Computed values

- Sc$_{2}$TiSi (Pbcm): r2SCAN meta-GGA mean atomic volume 20 Å^3/atom
- CaCoCH (P4$_{2}$/mmc): r2SCAN meta-GGA mean atomic volume 12 Å^3/atom
- Ir$_{2}$CoGa (Fm$\bar{3}$m): r2SCAN meta-GGA mean atomic volume 13 Å^3/atom
- Cu$_{4}$AuPO$_{4}$ (P$\bar{1}$): r2SCAN+rVV10 mean atomic volume 12 Å^3/atom
- Mg$_{2}$Cd$_{3}$S$_{5}$ (C2/m): r2SCAN+rVV10 mean atomic volume 19 Å^3/atom
- Cu$_{7}$PtO$_{6}$ (C2/m): r2SCAN+U mean atomic volume 12 Å^3/atom
- NaCaGd$_{2}$Y$_{3}$O$_{5}$Br$_{2}$Cl$_{4}$ (Cm): r2SCAN meta-GGA mean atomic volume 24 Å^3/atom
- RuO4 (C2/c): r2SCAN+rVV10 mean atomic volume 14 Å^3/atom
- CoFeO$_{3}$ (R3c): r2SCANh mean atomic volume 9 Å^3/atom
- inverse perovskite Rb$_{3}$AuO: r2SCAN meta-GGA mean atomic volume 33 Å^3/atom [experimental value: volume 33.29 Å³/atom (diffraction)]
- Y2C3Sb (C2/m), no spin: r2SCAN+rVV10 mean atomic volume 18 Å^3/atom
- WRu3B (Pm-3m): r2SCAN meta-GGA mean atomic volume 13 Å^3/atom
- SrTiO (Amm2): r2SCAN meta-GGA mean atomic volume 18 Å^3/atom
- CaMgCu$_{4}$ (F$\bar{4}$3m): r2SCAN meta-GGA mean atomic volume 15 Å^3/atom
- GaAlO3 (R32): r2SCAN meta-GGA mean atomic volume 9 Å^3/atom
- Ba$_{3}$H$_{5}$ (P6$_{3}$/mcm), ISPIN = 1: r2SCAN meta-GGA mean atomic volume 20 Å^3/atom
- Cu2(SeO4)F2 (Ccce): r2SCAN+rVV10 mean atomic volume 12 Å^3/atom
- Li$_{13}$Mn$_{4}$(PO$_{4}$)$_{3}$P$_{4}$ (I$\bar{4}$2m): HSE06 hybrid DFT mean atomic volume 12 Å^3/atom
- CuCl2 (I41/a): r2SCAN meta-GGA mean atomic volume 22 Å^3/atom [experimental value: CuCl2 (C2/m): volume 21.92 Å³/atom (diffraction)]
- Ir2WTe6 (R3m): r2SCAN+rVV10 mean atomic volume 25 Å^3/atom
- Ge$_{2}$TaSe$_{4}$ (Pbam): r2SCAN+rVV10 mean atomic volume 25 Å^3/atom
- YNb$_{3}$O$_{6}$ (R32): r2SCAN meta-GGA mean atomic volume 13 Å^3/atom
- ScAl$_{4}$Bi$_{4}$ (Pm): r2SCAN+rVV10 mean atomic volume 25 Å^3/atom
- Cu2Cd2O5 (I41/amd): r2SCAN meta-GGA mean atomic volume 13 Å^3/atom